Simulation summary

GFN1-xTB (tight binding) run on 3C-silicon carbide, at a pressure of 5 GPa finished: computed minimum direct energy gap = 3.858 eV [observed: SiC (3C, F-43m) at ambient pressure: smallest direct gap 6.0 eV (298 K)]
PBEsol run on HfGeTi2O8 in P422, no. 89, at a pressure of 20 GPa finished: computed minimum direct energy gap = 0.715 eV
PBE run on GaAl3O6 in R3, +3.6% shear strain between [11-20] and [0001] finished: computed minimum direct energy gap = 4.858 eV [observed: GaAl3O6 (alloy, R-3c): band gap 7.88 eV (film, XPS energy-loss onset)]
LDA (VWN) run on Cu2O in Pn-3m, +3% uniaxial strain along [111] finished: computed minimum direct energy gap = 0.545 eV [observed: unstrained Cu2O (cuprite, Pn-3m): band gap 2.17 eV]